{"formula": "tetragonal intermetallic TiPd2", "sg": "I4/mmm", "case": "(103) face", "xc": "DFT (r2SCAN)", "surface energy [J/m²]": 1.87}
{"formula": "orthorhombic KZrS2F", "sg": "Pnma", "xc": "r²SCAN+rVV10", "bulk modulus [GPa]": 47}
{"formula": "chalcopyrite copper gallium sulfide", "xc": "DFT (r2SCAN)", "bulk modulus [GPa]": 86, "shear modulus [GPa]": 39, "Young's modulus [GPa]": 102.6, "expt.": "bulk modulus = 97 GPa"}
{"formula": "rhombohedral barium nickel oxide (BaNi4O8)", "sg": "R-3m", "xc": "DFT (HSE06)", "band gap of the HSE06 run from which G0W0 starts [eV]": 1.61}
{"formula": "orthorhombic iron aluminum silicide (FeAlSi2)", "sg": "Cmcm", "xc": "DFT (r2SCAN)", "bulk modulus [GPa]": 164}
{"formula": "Mn5ZnGa4", "sg": "P4/mmm", "xc": "DFT (r2SCAN)", "remark": "the magnetic order is undecided", "net moment [μB per atom]": 0.34}
{"formula": "alpha-diplatinum silicide", "xc": "a learned potential, Reuss's bound at 300 K, on a structure that the potential relaxed and DFT didn't", "Reuss bulk modulus at 300 K by a learned potential [GPa]": 222.3}
{"formula": "tetragonal copper zinc chloride (Cu2ZnCl4)", "sg": "I-42m", "xc": "DFT (r2SCAN)", "volume [Å³ per atom]": 21.6}
{"formula": "monoclinic scandium selenide (Sc5Se2)", "sg": "C2/c", "case": "(201) face", "xc": "DFT (r2SCAN)", "work function [eV]": 3.27}
{"formula": "cubic cesium hexafluorocobaltate(IV)", "sg": "Fm-3m", "xc": "DFT (r2SCAN)", "volume [Å³ per atom]": 19.3, "expt.": "volume = 19.68 Å³/atom (diffraction)"}
{"formula": "marcasite-type ruthenium diphosphide", "xc": "hybrid DFT (HSE06)", "net moment [μB per atom]": 0.00}
{"formula": "orthorhombic intermetallic BaIn2", "sg": "Imma", "case": "(121) face", "xc": "DFT (r2SCAN)", "work function [eV]": 3.15}
{"formula": "triclinic Ag2CdSiSe3S", "sg": "P1", "xc": "DFT (r2SCAN)", "volume [Å³ per atom]": 24.7}
{"formula": "monoclinic mercury zinc telluride (Hg2ZnTe3)", "sg": "Cc", "xc": "hybrid DFT (HSE06)", "computed band gap [eV]": 0.66}
{"formula": "cubic sodium hexafluorophosphate", "sg": "Fm-3m", "xc": "DFT (r2SCAN)", "computed band gap [eV]": 8.40}
{"formula": "V2Cr2C3", "sg": "Cmcm", "xc": "DFT (r2SCAN)", "shear modulus [GPa]": 155, "Young's modulus [GPa]": 382}